Q: What does DFT-PBEsol give for CdZn4SSe4 [I-4m2]?
A: The hole mass (harmonic mean over directions) is 0.235 m_e, the shear modulus (Hill average) is 25.86 GPa, the Young's modulus (Hill average) is 68.42 GPa, the elastic constant C11 is 106.0 GPa and the elastic constant C12 is 32.58 GPa.

Task: estimate the vdW-DF-cx result for Nb4Rh [I4/m].
Answer: volume 16.8 Å³ per atom

Q: What does DFT-PBEsol give for Be3Zn2SeTe4 [R3m] (remark: doubtful)?
A: The mean electronic relative permittivity is 7.843 and the long-wavelength refractive index (mean over directions) is 2.800.

Task: estimate the DFT-PBEsol result for MnAgAu2S4 [I-42m].
Answer: volume 20.3 Å³ per atom

Task: estimate the DFT-HSE06 result for CoSnF6 [R-3].
Answer: calculated band gap 4.15 eV

Task: estimate the DFT-PBEsol result for Sr3La4O9 [R32].
Answer: electron effective mass 0.50 electron masses

Q: What does SevenNet-l3i5 (machine-learned potential) give for HfNbW2N4 [P3m1]?
A: The lowest optical phonon at the zone centre (negative if imaginary) is -161.8 cm⁻¹.

Task: estimate the DFT-HSE06 result for Rb2Sc2F4Br3Cl [I4mm] (-3% (001) biaxial strain).
Answer: calculated smallest direct gap 5.159 eV

Q: What does PET-OMAD-S (machine-learned potential) give for Mg3Pd6Ag2Au [C2/m]?
A: The volume is 15.5 Å³ per atom.

Task: estimate the r2SCAN+D3(BJ) result for AuAsS2 [Cm] (on the lattice of AuPS2).
Answer: mean distance to the nearest neighbour 2.203 Å and mean distance from the As site to its 4 nearest neighbours 2.293 Å

Q: What does PBEsol+D3 give for Sr2CaSbBr2Cl [P4/mmm]?
A: The formation energy is -2.04 eV per atom.

Task: estimate the MACE-MPA-0 (machine-learned potential) result for Ba4Hf3TiO12 [Amm2].
Answer: volume 14.6 Å³ per atom

Q: What does rSCAN give for Al5As4Sb [I-4m2] (uniaxial strain ∥ [001]: +0.5%)?
A: The calculated band gap is 1.44 eV.

Task: estimate the DFT (LDA) result for B2AsN [P-4m2] (pressure: 8 GPa).
Answer: volume 9.0 Å³ per atom

Experimentally, SnO2 (Pbcn) has a band gap of 3.74 eV (film, optical transmission).
Task: estimate the revM06 result for alpha-PbO2-type tin dioxide.
Answer: calculated band gap 5.45 eV

Q: What does r2SCAN+rVV10 give for Y2AlInBr8 [P-1] (on the lattice of Y2AlInI8)?
A: The mean distance to the nearest neighbour is 2.872 Å and the mean distance from the Br site to its 3 nearest neighbours is 3.068 Å.

Task: estimate the DFT-PBEsol result for Al3As2Sb [Imm2] (remark: doubtful).
Answer: static dielectric constant 12.4

Task: estimate the r2SCAN+D3(BJ)-ATM result for Ge3Ga3Sb3SeS2 [P31m].
Answer: electron effective mass 0.23 electron masses

Q: What does SevenNet-0+D3(BJ) (machine-learned potential) give for Zn3SeTeS [Cc]?
A: The shear modulus (Hill average) is 16.56 GPa, the Young's modulus (Hill average) is 45.57 GPa, the highest zone-centre vibration of the computed cell is 250.8 cm⁻¹, the energy of mixing from Zn3SeTe2 and Zn3SeS2 in the Cc structure is 23.26 meV/atom, the Poisson's ratio (Hill average) is 0.376 and the longitudinal speed of sound in a polycrystal is 4.015 km/s.

Q: What does DFT-PBEsol give for Ti2MoPd [P4/mmm]?
A: The volume is 15.3 Å³ per atom.

Measurements on CoFe (ordered CsCl type, Pm-3m) find a saturation moment per atom of 2.5 μB (298 K, atomically ordered, approximate value).
Q: What does DFT (LDA) give for CoFe [R-3m]?
A: The magnetic moment is 2.15 μB per atom.

Task: estimate the MACE-MPA-0 (machine-learned potential) result for ZrZn2Sb [I-4m2].
Answer: formation energy -0.32 eV per atom

Task: estimate the EAM (force field) result for Ta8Al [I4/mmm] (-1% (001) biaxial strain).
Answer: lowest optical phonon at the zone centre (negative if imaginary) 61.11 cm⁻¹

Q: What does MS-B86bl give for Cu3Te2 [R32]?
A: The density of states within about 0.2 eV of the Fermi level is 0.643 states/eV per atom.